First-principles data

* BaIn<sub>4</sub>Ge<sub>3</sub> [P4/mmm], constrained to the BaIn<sub>4</sub>Si<sub>3</sub> lattice: LDA average DOS within approximately ±0.2 eV of the Fermi level 0.536 states/eV per atom
* Pb<sub>3</sub>SSe<sub>2</sub> [P-3m1]: TASK (remark: doubtful) harmonic average of the effective mass of holes over crystal directions 0.148 m_0
* Li<sub>2</sub>IrO<sub>3</sub> [C2/m]: LDA largest atomic spin magnetic moment 0.529 μ_B; vs observed: Li2IrO3 (Fddd): ordered moment 0.47 μB (for Ir, for a moment that rotates on an ellipse, at 5.6 K, by neutron diffraction, on a powder)
* WRu<sub>3</sub> [Pmmm]: PET-OMat-S (machine-learned potential) arithmetic mean of the Voigt and Reuss shear moduli 143.5 GPa, isotropic Young's modulus in the Voigt–Reuss–Hill (VRH) scheme 369.0 GPa, Poisson's ratio (Hill) 0.286, polycrystalline longitudinal sound velocity 5.839 km s⁻¹, S-wave velocity of the polycrystalline material 3.199 km s⁻¹, Debye temperature from elastic constants 436.3 K